How well do first-principles methods describe PdPb2 (I4/mcm)?

Debye temperature. Calculations give 145 K with SCAN, 97.6 K with BLYP, 160 K with HSEsol, 106 K with B3LYP, 146.1 K with DFT-r2SCAN, 142.3 K with MACE-MPA-0 (machine-learned potential), 135 K with optB88-vdW, 161 K with MS2, 161 K with DFT (LDA), 149 K with OFR2, 98.7 K with vdW-DF2, 156 K with DFT-PBEsol, 137 K with DFT-PBE and 149 K with DFT-HSE06. Measurements give 152 K (calorimetric, low-temperature specific heat) and 147 K (single crystal, calorimetric, normal-state low-temperature specific heat).

Lattice constant a. Calculations give 7.017 Å with DFT-PBE, 6.801 Å with DFT (LDA), 6.872 Å with MS2, 7.193 Å with LAK, 7.081 Å with rVV10, 6.716 Å with HSE06+D3, 7.113 Å with BEEF-vdW, 6.944 Å with optB86b-vdW, 7.076 Å with revPBE, 6.877 Å with DFT-PBEsol, 6.948 Å with vdW-DF3-opt2, 6.936 Å with DFT-r2SCAN, 6.861 Å with DFT-HSE06 and 6.859 Å with PBE0. In the lab it is 6.849 Å (CuAl2 type, X-ray diffraction), 6.865 Å (diffraction) and 6.835 Å (Fe2B type).

Melting point. Calculations give 735.9 K with DFT-PBEsol. Experiment gives 454 °C, or 727 K and 735 K.

Band gap. Calculations give 0.00 eV with RPBE, 0.00 eV with DFT-PBE, 0.00 eV with DFT-HSE06, 0.00 eV with HISS, 0.00 eV with TPSS, 0.00 eV with DFT (LDA), 0.00 eV with DFT-PBEsol, 0.00 eV with WC, 0.00 eV with DFT-r2SCAN, 0.00 eV with PBEsol+DMFT, 0.00 eV with rev-vdW-DF2, 0.00 eV with optB86b-vdW, 0.00 eV with r2SCAN+rVV10 and 0.00 eV with OFR2. In the lab it is 0 eV (C16, a metal, no gap).

Volume. Calculations give 22.28 Å³/atom with DFT (LDA), 24.49 Å³/atom with PET-OMat-S (machine-learned potential), 22.91 Å³/atom with DFT-PBEsol, 23.63 Å³/atom with DFT-r2SCAN, 23.02 Å³/atom with OFR2, 23.47 Å³/atom with PBE0, 23.47 Å³/atom with DFT-HSE06, 26.53 Å³/atom with LAK, 25.04 Å³/atom with rVV10, 22.82 Å³/atom with revPBE+D3, 23.34 Å³/atom with SCAN, 24.37 Å³/atom with DFT-PBE, 23.52 Å³/atom with WC and 23.34 Å³/atom with r2SCAN+D4. In the lab it is 22.95 Å³/atom (diffraction).

Lattice constant c. Calculations give 5.776 Å with MS2, 5.814 Å with DFT-PBEsol, 5.781 Å with revTPSS, 5.985 Å with PBE0, 5.877 Å with vdW-DF3-opt2, 5.784 Å with revPBE+D3, 5.938 Å with DFT-PBE, 5.991 Å with revPBE, 5.759 Å with DFT (LDA), 5.906 Å with DFT-r2SCAN, 5.88 Å with r2SCAN+D4, 5.859 Å with r2SCAN+D3, 5.986 Å with DFT-HSE06 and 6.199 Å with vdW-DF2. In the lab it is 5.833 Å (CuAl2 type, X-ray diffraction), 5.821 Å (Fe2B type) and 5.838 Å.